Formula, Case, Functional, Theoretical minimum vertical band gap [eV], Strain-induced change in total energy [meV per atom], "σ (uniaxial, tension positive) [GPa]", experimental value
c-Hf3N4, +1.5% uniaxial strain along [110], HSE06, 1.917, 2.159, 4.072, unstrained Hf3N4 (I-43d): band gap = 2.05 eV (soft X-ray absorption and emission spectroscopy)